Within r²SCAN, a Hf_{Sc} center in cubic Laves phase ScIr2 (1 out of 8) is found to have a cell parameter a of 7.370 angstrom, a ⟨d_NN⟩ (dopant site, 16-fold coordination) of 3.082 angstrom and a relative change in volume per atom of -0.102 %. Within r²SCAN, gamma′-Pt3Al is found to have an average volume per atom of 14.7 Å3/atom. A Pt_{Y}^{×} center in yttrium rhodium platinum silicide YRhPtSi2 in P4/nmm (40-atom supercell) was studied in r2SCAN+SOC, where its density of states N(E) averaged over approximately E_F ± 0.4 eV equals 0.328 states/eV per atom. Zr2TaVNb12 in Imm2 was studied in r²SCAN, where its average volume per atom equals 18.3 Å3/atom. An Au_{Pb} center (site 1 of 4) in Pb4Sn3S6Se in Cm (1 out of 12) was studied in HSE, where its computed largest spacing between adjacent energy levels near the Fermi level equals 0.564 eV and its computed E_gap (HOMO-LUMO) equals 0.000 eV. A Ga_{C} center in potassium silver carbonate in Ibca (1 out of 4) was studied in r2SCAN+D4, where its substitution energy equals 2.55 eV. Within r²SCAN, the Ba-Rh-Au compound Ba5RhAu2 in Pbam is found to have a computed band-gap energy of 0.00 eV. The (100) surface of Cd2HgS2Te in I-4m2 (8.6 Å film) was studied in LDA, where its electron affinity equals 4.75 eV. The (010) surface of silver thallium sulfide AgTlS in Pnma (6.5 Å slab) was studied in MS0, where its electron affinity equals 3.83 eV. Within PBEsol+SOC, a Bi_{S} center in orthorhombic silicon disulfide (1 out of 32) is found to have a total spin magnetic moment of the cell of 0.956 Bohr magnetons, a maximum site-projected spin moment of 0.339 Bohr magnetons and a largest magnitude of the atomic orbital moment μ_L of 0.054 Bohr magnetons. The (10-11) surface of rhombohedral vanadium sesquioxide (4.0 Å slab) was studied in GGA-PBEsol (remark: doubtful), where its E_vac − E_F equals 4.26 eV. When V2O3 (R-3c) is measured, the work function is 4.9 eV (average for clean surface). Within r²SCAN, a Zn_{Co} center in Co-Pt-Ni-Al compound CoPtNi2Al2 in P4mm (1 out of 4) is found to have a cell parameter a of 2.866 angstrom, a unit-cell edge length c of 8.997 angstrom and a relative change in volume per atom of 1.085 %. H3OBr in R3m was studied in r2SCAN+D3(BJ), where its conduction-band effective mass equals 0.37 m0. Ti8Cd3Cu in C2/m was studied in optB88-vdW (remark: doubtful: it includes the strain energy of another functional's geometry), where its formation energy from the elements equals -0.06 eV atom⁻¹. M-fergusonite lutetium niobate was studied in HSE, where its computed band-gap energy equals 5.30 eV. Within r²SCAN, K2Pb2AsSb in P3m1 is found to have a cell parameter a of 4.453 angstrom and a unit-cell edge length c of 12.51 angstrom. The (100) surface of Y2SiS in I4_1/amd (11.2 Å slab) was studied in GGA-PBEsol, where its density of states N(E) averaged over approximately E_F ± 0.2 eV equals 0.270 states/eV per atom. Within HSE, an O_{F} center in HgGeF6 in R-3 (1 out of 24) is found to have a computed largest spacing between adjacent energy levels near the Fermi level of 3.515 eV, a computed E_gap (HOMO-LUMO) of 3.515 eV, a total spin magnetic moment of the cell of 1 Bohr magnetons and a maximum site-projected spin moment of 0.857 Bohr magnetons. Within r²SCAN, the (10-10) surface of Ba-Rh-In compound BaRh2In in R-3m (6.7 Å slab) is found to have a density of states N(E) averaged over approximately E_F ± 0.2 eV of 0.777 states/eV per atom. Within r2SCAN+rVV10, a V_{Rb}^{×} center in Rb2ZnPo2 in Ibam (30-atom host supercell, chemical potentials taken from the elemental phases) is found to have a formation enthalpy of 3.10 eV. Within GGA-PBEsol, an Al_{Zn} center in Zn2MnPN4 in Fmm2 (1 out of 8) is found to have a computed largest spacing between adjacent energy levels near the Fermi level of 0.317 eV and a computed E_gap (HOMO-LUMO) of 0.000 eV. A Mg_{In} center in Au-Ag-In compound AuAg3In in R3m (1 out of 7) was studied in MACE-MPA-0 (machine-learned potential), where its substitution energy equals -0.68 eV. Within GW (G₀W₀@r2SCAN), a Bi_{Sb} center (site 1 of 2) in Al5As3Sb2 in Cm (1 out of 6) is found to have a computed largest spacing between adjacent energy levels near the Fermi level of 1.543 eV and a computed E_gap (HOMO-LUMO) of 1.543 eV. the calcium yttrium silver sulfide CaYAgS3 in P2_1/m was studied in MACE-MPA-0 (machine-learned potential) (remark: doubtful: the cell is unstable against strain in DFT), where its incompressibility equals 54 GPa. Within GGA-PBEsol, the (110) surface of Pb4SnS5 in I4/m (6.6 Å film) is found to have a VBM depth below vacuum of 4.16 eV. Within r²SCAN, the yttrium gold silicide YAuSi in Cmc2_1 is found to have a density of states N(E) averaged over approximately E_F ± 0.4 eV of 0.382 states/eV per atom, a Voigt–Reuss–Hill shear modulus of 49.41 GPa, an E_VRH of 127.6 GPa, a Poisson's ratio (Voigt–Reuss–Hill average) of 0.291, a longitudinal sound velocity v_l (polycrystalline) of 4.471 km/s and a polycrystalline shear wave velocity of 2.425 km/s. Within HSE, a N_{i}^{×} center in Ca3AsP2 in P-62m (36-atom supercell) (remark: doubtful) is found to have a computed largest spacing between adjacent energy levels near the Fermi level of 0.574 eV. Within MACE-MPA-0 (machine-learned potential), Zr2Ga in I4/mcm is found to have a single-crystal elastic constant C44 of 57.66 GPa, a Poisson's ratio (Voigt–Reuss–Hill average) of 0.307, a longitudinal sound velocity v_l (polycrystalline) of 4.544 km/s, a polycrystalline shear wave velocity of 2.398 km/s and a Debye temperature from elastic constants of 292.4 K. Within MS1, YVO4 in I41/amd is found to have an average volume per atom of 13.5 Å3/atom. Experiment gives it a volume of 13.28 Å³/atom (diffraction). Within GGA-PBEsol, the (100) surface of sodium gallium iodide Na4GaI5 in C2/m (13.1 Å slab) is found to have a VBM depth below vacuum of 4.77 eV. the Re-Fe compound ReFe in Pmma was studied in PBEsol+DMFT, where its largest long-lived d-shell local moment in the paramagnetic state equals 0.291 Bohr magnetons, its highest instantaneous on-site magnetic moment of the d electrons equals 1.793 Bohr magnetons and its quasi-particle mass in units of the bare band mass equals 1.329. A P_{O} center (site 4 of 4) in niobium vanadium oxide NbVO5 in Pnma (1 out of 20) was studied in GGA-PBEsol, where its total spin magnetic moment of the cell equals 1 Bohr magnetons and its maximum site-projected spin moment equals 0.388 Bohr magnetons.